First-principles data

La4FeSb2S10 (Pbcm) (geometry optimized with r2SCAN) was studied in r2SCANh, where its calculated band-gap energy equals 1.54 eV. When La4FeSb2S10 (phase not stated) is measured, the optical gap is 1.0 eV.
Within RPBE, BaEr2ZnO5 (Pnma) is found to have a cell length a of 12.443 Å, a unit-cell parameter b of 5.762 Å and a length of lattice vector c of 7.169 Å. As measured, it has a = 7.045, b = 12.298, c = 5.694 Å (orthorhombic green phase (BaY2CuO5 type), (Pbnm setting, x-ray powder Rietveld refinement, on the paper's own axes).
Within r2SCANh, BaZnP2O7 (P-1) is found to have a static dielectric constant of 8.5.
Within optB88-vdW, fluorite-type LuH2 (Fm-3m) is found to have a ΔHf of -0.72 eV per atom. As measured, it has a formation enthalpy of -208 kJ/mol, or -0.719 eV/atom.